Calculated properties

1. Pd (Fm-3m): PBE volume per atom 15 Å3/atom; vs expt.: volume = 14.75 Å³/atom (diffraction)
2. TaAsP (Cm, no. 8): PBE volume per atom 17 Å3/atom
3. Cd$_{4}$HgZnSe$_{3}$Te$_{3}$ (Cm, no. 8): Stillinger-Weber (force field) volume per atom 30 Å3/atom
4. H$_{2}$Cd$_{2}$O$_{2}$BrCl (P3m1, no. 156): SevenNet-0+D3(BJ) (machine-learned potential) volume per atom 16 Å3/atom
5. GeSiC (C2/m, no. 12): PBE volume per atom 15 Å3/atom
6. Pt$_{4}$Tl$_{2}$Bi$_{3}$I$_{3}$ (Cm, no. 8): PBE+D3(BJ) volume per atom 28 Å3/atom
7. Ta2SnSe6 (C2/m): PBE+D3(BJ) volume per atom 23 Å3/atom
8. SrAg$_{4}$As$_{2}$ (R$\bar{3}$m, no. 166): PBE volume per atom 21 Å3/atom
9. InGaAlP$_{3}$ (Cm, no. 8): r2SCAN volume per atom 22 Å3/atom
10. rhombohedral MoS$_{2}$: GFN1-xTB (tight binding) (remark: doubtful: it relaxed to a cell whose proportions differ from the given one's by over 8%) volume per atom 18 Å3/atom; vs expt.: volume = 17.61 Å³/atom (diffraction)
11. zinc-blende AlSb: PBEsol volume per atom 29 Å3/atom; vs expt.: volume = 28.86 Å³/atom (diffraction)
12. HfTiO4 (P21): MACE-MPA-0 (machine-learned potential) volume per atom 11 Å3/atom
13. Ta$_{3}$Ge$_{5}$Si (C2, no. 5): PET-OMAD-S (machine-learned potential) volume per atom 16 Å3/atom
14. PtCuAl$_{4}$ (I422, no. 97): PET-OMat-S (machine-learned potential) volume per atom 16 Å3/atom
15. TaWN$_{2}$ (Imm2, no. 44): PET-MAD-S 1.6 (machine-learned potential) volume per atom 10 Å3/atom
16. rock-salt TiN: PBEsol volume per atom 9 Å3/atom; vs expt.: volume = 9.51 Å³/atom (diffraction)
17. Nb3Ir (Pm-3n): PBEsol volume per atom 17 Å3/atom; vs expt.: volume = 16.89 Å³/atom (diffraction)
18. GaAlPSb (R3m, no. 160): SevenNet-0 (machine-learned potential) volume per atom 25 Å3/atom
19. ordered Sn$_{0.375}$Si$_{0.625}$ (P$\bar{4}$3m, no. 215): PET-OMat-S (machine-learned potential) volume per atom 26 Å3/atom
20. Sc$_{2}$In (P6$_{3}$/mmc, no. 194): MACE-MPA-0 (machine-learned potential) volume per atom 23 Å3/atom
21. NbMoCN (P63mc): PET-MAD-S 1.6 (machine-learned potential) volume per atom 11 Å3/atom
22. K$_{2}$AgP (Cmcm, no. 63): PBEsol volume per atom 27 Å3/atom; vs expt.: volume = 28.14 Å³/atom (diffraction)
23. Hf$_{2}$ZrSe$_{3}$Te$_{3}$ (Cm, no. 8): optB88-vdW volume per atom 29 Å3/atom
24. PbHfS$_{3}$ (Pnma, no. 62): SevenNet-l3i5 (machine-learned potential) volume per atom 25 Å3/atom; vs expt.: volume = 23.40 Å³/atom (diffraction)